{"compound": "RbZnBiF6 (rubidium zinc bismuth fluoride)", "space_group": "P312", "method": "HSE", "calculated smallest direct gap [eV]": 6.093}
{"compound": "rock-salt tantalum carbide", "space_group": "Fm-3m", "system": "-0.8% (110) biaxial strain", "experimental value": "unstrained TaC (Fm-3m): plasma energy = 7.9 eV (fit to optical phase data)", "method": "r²SCAN", "density of states within about 0.2 eV of the Fermi level [states/eV per atom]": 0.297, "mean Fermi velocity [10⁵ m/s]": 10.01, "Drude plasma energy (mean over directions) [eV]": 8.507, "resistivity times mean free path, ρλ (mean over directions) [10⁻¹⁶ Ω m²]": 6.950, "energy relative to the unstrained cell [meV/atom]": 2.864, "mean in-plane stress, positive in tension [GPa]": -5.442}